Calculated properties

AM05 gives LiCrGe2O6 [P21/c] an atomic volume of 10.9 Å3/atom. As measured, it has a volume of 10.79 Å³/atom (295 K, diffraction). PBEsol predicts that CaIrO3 [Cmcm] has an atomic volume of 11.1 Å3/atom. Measurements on it find a volume of 11.29 Å³/atom (2 K, diffraction).